formula & symmetry & case & functional & result & measured \\
\hline
orthorhombic UFeSi & Pnma & Zr-for-U substitution, 12.5% Zr doping & DFT (PBEsol) & unit-cell parameter a 7.077 Å; length of lattice vector b 3.925 Å; c 6.376 Å; mean dopant-site bond length (CN = 14) 2.946 Å; per-atom volume change ΔV/V0 0.009 % & - \\
tetragonal Ba3Fe2SnO9 & P4/mmm & Al-for-Fe substitution, substituted fraction x = 1/4 & r2SCAN meta-GGA & unit-cell parameter a 4.017 Å; c 11.87 Å; mean dopant-site bond length (CN = 6) 2.015 Å; per-atom volume change ΔV/V0 -1.054 % & - \\
hexagonal Pt2Ni3Cu5 & P-6m2 & Au-for-Ni substitution (site 2 of 2), 11.1% Au doping & DFT (PBEsol) & unit-cell parameter a 2.606 Å; c 20.85 Å; mean dopant-site bond length (CN = 12) 2.603 Å; per-atom volume change ΔV/V0 1.721 % & - \\
orthorhombic LaCoC2 & Amm2 & - & r2SCAN meta-GGA & unit-cell parameter a 3.937 Å; length of lattice vector b 4.529 Å; c 6.108 Å & - \\
tetragonal Cd5SeTe4 & I-4m2 & As-for-Te substitution (site 2 of 2), substituted fraction x = 1/12 & r2SCAN meta-GGA & unit-cell parameter a 4.542 Å; c 32.34 Å; mean dopant-site bond length (CN = 4) 2.598 Å; per-atom volume change ΔV/V0 -1.561 % & - \\
hexagonal La3IrSn3Ge2 & P-62m & - & r2SCAN meta-GGA & unit-cell parameter a 7.729 Å; c 4.378 Å; crystal density 8.139 g cm⁻³; average nearest-neighbour interatomic distance 2.980 Å; shortest interatomic distance d_min 2.842 Å & - \\
trigonal InGa2P2As & P3m1 & Se-for-As substitution (site 2 of 2), substituted fraction x = 1/6 & r2SCAN meta-GGA & unit-cell parameter a 4.034 Å; c 19.70 Å; mean dopant-site bond length (CN = 4) 2.616 Å; per-atom volume change ΔV/V0 1.136 % & - \\
monoclinic Hf3Zr2N4 & C2/m & C-for-N substitution (next to 5 Hf and 1 Zr), 12.5% C doping & r2SCAN meta-GGA & unit-cell parameter a 10.70 Å; length of lattice vector b 3.215 Å; c 7.933 Å; mean dopant-site bond length (CN = 6) 2.275 Å; per-atom volume change ΔV/V0 0.853 % & - \\
tetragonal Cs2TlCl5 & I4mm & - & HSE06 hybrid DFT & unit-cell parameter a 7.918 Å; c 9.853 Å; crystal density 3.481 g cm⁻³; average nearest-neighbour interatomic distance 2.802 Å; average distance from Cs to its 10 nearest neighbors 3.790 Å & - \\
2H-copper aluminum oxide & P6_3/mmc & - & r2SCAN meta-GGA & unit-cell parameter a 2.845 Å; c 11.29 Å & a = 2.858, c = 11.293 Å (diffraction) \\
tetragonal V5Sb4 & I4/m & - & r2SCAN meta-GGA & unit-cell parameter a 9.823 Å; c 3.466 Å; crystal density 7.365 g cm⁻³; average nearest-neighbour interatomic distance 2.671 Å; shortest interatomic distance d_min 2.665 Å & a = 9.81, c = 3.5 Å (Ti5Te4 type) \\
Mn3Fe & - & (0001) slab, thickness ≈ 12 Å, indexed as {0001} in the underlying hexagonal cell & DFT (PBEsol) & unit-cell parameter a 4.899 Å; average nearest-neighbour interatomic distance 2.325 Å; vertical height h between the lowest and highest atoms 9.703 Å & - \\
monoclinic Ca2GdO3 & C2/m & Ta-for-Ca substitution, substituted fraction x = 1/8 & DFT (PBEsol) & unit-cell parameter a 5.813 Å; length of lattice vector b 3.356 Å; c 8.178 Å; mean dopant-site bond length (CN = 6) 2.258 Å; per-atom volume change ΔV/V0 -2.954 % & - \\
B2 MnPd & Pm-3m & Zr-for-Mn substitution, substituted fraction x = 1/16 & r2SCAN meta-GGA & unit-cell parameter a 3.127 Å; mean dopant-site bond length (CN = 8) 2.720 Å; per-atom volume change ΔV/V0 1.775 % & - \\
tetragonal TaMnIr2 & P4/mmm & - & DFT (PBEsol) & unit-cell parameter a 3.870 Å; c 3.768 Å & - \\
cubic Rh2CuSi & Fm-3m & Mn-for-Cu substitution, substituted fraction x = 1/8 & r2SCAN meta-GGA & unit-cell parameter a 5.852 Å; mean dopant-site bond length (CN = 8) 2.543 Å; per-atom volume change ΔV/V0 0.664 % & - \\
cubic PtIn2 & Fm-3m & Ta-for-In substitution, 6.25% Ta doping & r2SCAN meta-GGA & unit-cell parameter a 6.397 Å; mean dopant-site bond length (CN = 4) 2.604 Å; per-atom volume change ΔV/V0 -0.320 % & - \\
β-aluminum titanate & - & Zn-for-Al substitution, substituted fraction x = 1/12 & r2SCAN meta-GGA & unit-cell parameter a 3.599 Å; length of lattice vector b 9.378 Å; c 9.740 Å; mean dopant-site bond length (CN = 6) 2.030 Å; per-atom volume change ΔV/V0 1.250 % & - \\
Ca2ZnSi2O7 & P-421m & Bi substituting for Zn, 1 in 4 & r2SCAN meta-GGA & unit-cell parameter a 8.021 Å; c 5.015 Å; mean dopant-site bond length (CN = 4) 2.305 Å; per-atom volume change ΔV/V0 5.458 % & - \\
orthorhombic Nb4Mo3Fe & Pmmm & Cr-for-Mo substitution (14-fold site), substituted fraction x = 1/12 & DFT (PBEsol) & unit-cell parameter a 3.157 Å; length of lattice vector b 4.455 Å; c 8.876 Å; mean dopant-site bond length (CN = 14) 2.886 Å; per-atom volume change ΔV/V0 -0.772 % & - \\
hexagonal SrZn2 & P6/mmm & In-for-Zn substitution, substituted fraction x = 1/24 & r2SCAN meta-GGA & unit-cell parameter a 4.510 Å; c 4.320 Å; mean dopant-site bond length (CN = 3) 2.702 Å; per-atom volume change ΔV/V0 1.198 % & - \\
tetragonal BaHfN2 & P4/nmm & - & r2SCAN meta-GGA & unit-cell parameter a 4.133 Å; c 8.389 Å & a = 4.128, c = 8.382 Å (powder, diffraction) \\
orthorhombic CuAlSSe & I2_12_12_1 & P-for-S substitution, substituted fraction x = 1/8 & r2SCAN meta-GGA & unit-cell parameter a 5.432 Å; length of lattice vector b 5.477 Å; c 10.77 Å; mean dopant-site bond length (CN = 4) 2.269 Å; per-atom volume change ΔV/V0 0.493 % & - \\
rhombohedral MgCd4S2Te3 & R3m & Zn-for-Cd substitution (site 3 of 4), 8.33% Zn doping & HSE06 hybrid DFT & unit-cell parameter a 4.406 Å; c 54.13 Å; mean dopant-site bond length (CN = 4) 2.536 Å; per-atom volume change ΔV/V0 -1.359 % & - \\
tetragonal HfPd12In3 & P4/mmm & Pt-for-Pd substitution (site 2 of 5), substituted fraction x = 1/24 & r2SCAN meta-GGA & unit-cell parameter a 3.992 Å; c 16.02 Å; mean dopant-site bond length (CN = 12) 2.827 Å; per-atom volume change ΔV/V0 0.023 % & - \\
PrCu2Sn2 & P4/nmm & - & DFT (PBEsol) & unit-cell parameter a 4.389 Å; c 10.58 Å; crystal density 8.236 g cm⁻³; average nearest-neighbour interatomic distance 2.705 Å; shortest interatomic distance d_min 2.498 Å & a = 4.435, c = 10.469 Å (CaBe2Ge2 type) \\
triclinic CaHCl2 & P1 & - & DFT (PBEsol) & unit-cell parameter a 10.75 Å; length of lattice vector b 10.89 Å; c 10.89 Å & - \\
CaMgZn2Al2 & P-3m1 & Ag substituting for Zn, 1 in 12 & r2SCAN meta-GGA & unit-cell parameter a 4.403 Å; c 7.119 Å; mean dopant-site bond length (CN = 3) 2.581 Å; per-atom volume change ΔV/V0 0.575 % & - \\
LiNbO3-type zinc metastannate & R3c & - & DFT (PBEsol) & unit-cell parameter a 5.286 Å; c 14.03 Å; crystal density 6.812 g cm⁻³; average nearest-neighbour interatomic distance 2.010 Å; average distance from Zn to its 3 nearest neighbors 1.999 Å & a = 5.262, c = 14.003 Å (powder) \\
Ti4ZnN3 & P63/mmc & - & r2SCAN meta-GGA & unit-cell parameter a 2.994 Å; c 23.12 Å & - \\
AgZnPO4 & I-4 & Sn substituting for P, 1 in 5 & r2SCAN meta-GGA & unit-cell parameter a 5.186 Å; c 7.508 Å; mean dopant-site bond length (CN = 4) 1.948 Å; per-atom volume change ΔV/V0 1.699 % & - \\
SnGe4Si7 & P3m1 & Pb substituting for Si (site 1 of 7), 1 in 28 & r2SCAN meta-GGA & unit-cell parameter a 3.983 Å; c 19.54 Å; mean dopant-site bond length (CN = 4) 2.614 Å; per-atom volume change ΔV/V0 1.584 % & - \\